When CdH2O2 (Cm) is measured, the volume is 9.85 Å³/atom (diffraction). When γ-CdH<sub>2</sub>O<sub>2</sub> is calculated with r2SCAN+rVV10, the volume is 9.8 A^3/atom.
We ran r2SCAN+U on rhombohedral La<sub>2</sub>NiO<sub>6</sub>Ti (R-3) and found that its volume is 12.1 A^3/atom.
We ran r2SCAN+rVV10 on ThHfO4 (I41/amd) and found that its volume is 12.6 A^3/atom.
We ran PBE0 on Ba5Pb11F32 (I4/mmm) and found that its volume is 18.2 A^3/atom.